DFT results

Stillinger-Weber (force field) run on ordered Cd0.75Hg0.25Te (space group P-43m) finished: G_H = 18.47 GPa, VRH Young's modulus = 48.40 GPa, elastic stiffness coefficient c11 = 61.57 GPa, elastic stiffness coefficient c12 = 33.03 GPa, elastic stiffness coefficient c44 = 21.94 GPa, Poisson's ratio ν_H in the Hill approximation = 0.310
PET-OMAD-S (machine-learned potential) run on YAl3N4 (space group Pm-3m) finished: G_H = 159.3 GPa, VRH Young's modulus = 381.5 GPa, elastic stiffness coefficient c11 = 377.2 GPa, elastic stiffness coefficient c12 = 126.5 GPa, elastic stiffness coefficient c44 = 187.0 GPa
PET-OMat-S (machine-learned potential) run on B2 TiFe finished: G_H = 93.75 GPa, VRH Young's modulus = 240.3 GPa, elastic stiffness coefficient c11 = 347.1 GPa, elastic stiffness coefficient c12 = 101.3 GPa, elastic stiffness coefficient c44 = 78.12 GPa, Poisson's ratio ν_H in the Hill approximation = 0.281; vs experimental value: C11 310 GPa (B2 (CsCl type), ultrasonic resonance and velocity), C12 86 GPa (B2 (CsCl type), ultrasonic resonance and velocity), C44 74.9 GPa (B2 (CsCl type), ultrasonic resonance and velocity)
MACE-MPA-0 (machine-learned potential) run on TaRu2Ag (space group Fm-3m) finished: G_H = 64.19 GPa, VRH Young's modulus = 175.5 GPa, elastic stiffness coefficient c11 = 277.8 GPa, elastic stiffness coefficient c12 = 192.2 GPa, elastic stiffness coefficient c44 = 84.21 GPa, Poisson's ratio ν_H in the Hill approximation = 0.367